DFT results

At the DFT (r2SCAN) level, BaBe2CdB2O6F2 in #147 shows a volume of 11 Å³ per atom.
According to DFT (r2SCAN), Ba2SnPbO6 in #123 has a volume of 15 Å³ per atom.
At the hybrid DFT (HSE06) level, Co4AgCu in #38 shows a volume of 13 Å³ per atom.
According to MACE-MPA-0 (machine-learned potential), cubic perovskite lead metastannate has a volume of 14 Å³ per atom. Experimentally, PbSnO3 (Fd-3m) has a volume of 15.39 Å³/atom (diffraction).
According to DFT (PBEsol), LaCdPS in #166 has a volume of 24 Å³ per atom.
At the PET-OMat-S (machine-learned potential) level, Cu2SnBi in #156 shows a volume of 21 Å³ per atom.
According to OFR2, WAu3 in #59 (uniaxial [010] strain of -0.75%) has a volume of 17 Å³ per atom.
At the DFT (PBEsol) level, yttrium pyrogermanate (Y2Ge2O7) in #96 shows a volume of 13 Å³ per atom. When it is measured, the volume is 13.02 Å³/atom (diffraction).
According to DFT (PBEsol), Y2Mo2O7 in #227 (uniaxial [001] strain of +1.6%) has a volume of 12 Å³ per atom. Measurements on unstrained Y2Mo2O7 (Fd-3m) find a volume of 12.17 Å³/atom (diffraction).
According to r2SCAN+D3(BJ), PtPdSe3S in #1 has a volume of 22 Å³ per atom.
According to DFT (PBEsol), LiLu2NbO6 in #14 (under biaxial strain of +0.8% in the (010) plane) has a volume of 12 Å³ per atom.
According to DFT (PBEsol), 9R-barium ruthenate (under biaxial strain of -2% in the (0001) plane) has a volume of 13 Å³ per atom. Experiment gives unstrained BaRuO3 (R-3m) a volume of 13.78 Å³/atom (diffraction).
At the PET-OMat-S (machine-learned potential) level, TaO2 in P21/c shows a volume of 12 Å³ per atom. When TaO2 (I41/a) is measured, the volume is 11.31 Å³/atom (diffraction).
At the GFN1-xTB (tight binding) level, ordered Ge1.5Si1.5C2 in #160 (at 4 GPa) (remark: doubtful: it relaxed to a cell whose proportions differ from the given one's by over 8%) shows a volume of 14 Å³ per atom.
According to DFT (PBEsol), silver aluminum sulfide (AgAlS2) in #38 has a volume of 21 Å³ per atom. Experimentally, AgAlS2 (P3m1) has a volume of 18.14 Å³/atom (diffraction).
At the DFT (PBEsol) level, BeZnSeTe in #160 shows a volume of 22 Å³ per atom.
According to DFT (PBEsol), cubic barium disilicide (under biaxial strain of -1.2% in the (001) plane) has a volume of 25 Å³ per atom. Experiment gives unstrained BaSi2 (P-3m1) a volume of 25.20 Å³/atom (diffraction).
At the DFT (PBEsol) level, Pt2In3 in #164 (uniaxial [11-20] strain of -1%) shows a volume of 20 Å³ per atom.
At the DFT (r2SCAN) level, MoCo5 in #65 (under biaxial strain of +1.5% in the (100) plane) shows a volume of 11 Å³ per atom.
According to MEAM (force field), MnFeCo2Ni4 in #25 (under biaxial strain of -4.5% in the (001) plane) has a volume of 11 Å³ per atom.
According to r2SCAN+D3(BJ), tungsten dioxide (WO2) in #225 has a volume of 10 Å³ per atom. Experimentally, WO2 (P21/c) has a volume of 11.09 Å³/atom (diffraction).
According to optPBE-vdW, Nb2Ni in #69 (Fmmm ordered phase) has a volume of 16 Å³ per atom.
At the hybrid DFT (HSE06) level, Ca2HfTiO6 in #87 (at 1.5 GPa) shows a volume of 12 Å³ per atom.
According to TM, LiCaLuF6 in #143 has a volume of 11 Å³ per atom.